Calculated properties

| compound | space group | case | theory | calculated band gap [eV] | lab value |
|---|---|---|---|---|---|
| rhombohedral In7P5As2 | R3m | +2.4% strain along [0001], no Poisson relaxation | DFT-PBEsol | 0.00 | - |
| cubic perovskite MgKF3 | Pm-3m | under biaxial strain of -0.5% in the (110) plane | DFT-PBE | 7.02 | - |
| tetragonal Zr2AgScO6 | I-42m | - | DFT-PBEsol | 1.81 | - |
| InGaAlSb3 | Imm2 | +0.5% uniaxial strain along [001] | DFT-PBEsol | 0.18 | - |
| rhombohedral Li2Na2OSe | R3m | under 3 GPa | HSE06@PBE | 2.76 | - |
| Mn6SSe4Te | P3m1 | - | AM05 | 0.00 | - |
| cubic Na2O | Pn-3m | using the Ag2O cell parameters | PBEsol0 | 2.74 | - |
| hexagonal MoSeTe | P6_3mc | under biaxial strain of +1.6% in the (0001) plane | GLLB-SC | 0.86 | - |
| ScGe2SbS5 | - | freestanding sheet | DFT-PBEsol | 0.87 | - |
| berndtite (SnS2) | P-3m1 | - | revPBE+D3(BJ) | 0.83 | band gap = 2.1 eV (berndtite) |
| trigonal InBaAs | P3m1 | using the SrInAs cell parameters | HSE06@PBE | 0.37 | - |
| hexagonal PtMg2 | P6_222 | under biaxial strain of +2% in the (10-10) plane | WC | 0.00 | - |
| orthorhombic Cu3Ni | Cmmm | - | vdW-DF-cx | 0.00 | Cu0.75Ni0.25 (alloy, Fm-3m): band gap = 0 eV (metallic, no gap) |
| triclinic K2Si4O9 | P-1 | uniaxial strain ε = -2.4% along [100] | DFT-HSE06 | 6.28 | - |
| Hf4Zr3Sn | Pmm2 | -1.5% uniaxial strain along [010] | DFT-r2SCAN | 0.00 | - |
| trigonal MoTiN2 | P-3m1 | under biaxial strain of +0.5% in the (0001) plane | DFT-PBE | 0.00 | - |
| MnFe4Co3 | Cmm2 | -0.75% biaxial strain in the (001) plane | DFT-PBE | 0.00 | - |
| CaPbHf2O6 | P4/mmm | - | DFT-HSE06 | 4.44 | - |
| trigonal ZrS2 | P-3m1 | - | DFT (LDA) | 0.50 | band gap = 1.82 eV |
| cubic GeTe | Fm-3m | - | DFT-PBE | 0.38 | GeTe (distorted rock salt, R3m): band gap = 0.6 eV |
| rutile NiF2 | - | - | DFT-r2SCAN | 3.36 | band gap = 9.0 eV |
| α-quartz GeO2 | P3_121 | - | HSE06@PBE | 4.86 | band gap = 6.6 eV (hexagonal, quartz type) |
| monoclinic YLiO2 | P2_1/c | - | DFT-PBE | 4.20 | - |
| trigonal SnHfSSe3 | P3m1 | - | PBE+D3(BJ) | 0.23 | - |